DFT results

ETO (EuTiO$_{3}$) (Imma) was studied in r2SCAN meta-GGA, where its average volume per atom equals 12 Å³/atom. Experiment gives EuTiO3 (Pm-3m) a volume of 11.91 Å³/atom (diffraction). Within r²SCAN+rVV10, Rb2Au3TlAs2 (R-3m) is found to have a density of 8.26 g/cc and a cohesive energy of 3.03 eV atom⁻¹. FeKAs$_{2}$ (P2$_{1}$/m) was studied in r2SCAN meta-GGA, where its net magnetic moment μ equals 0.0 Bohr magnetons per atom. Within r²SCAN+U, CsCuMnF6 (P-1) is found to have a net magnetic moment μ of 0.3 Bohr magnetons per atom.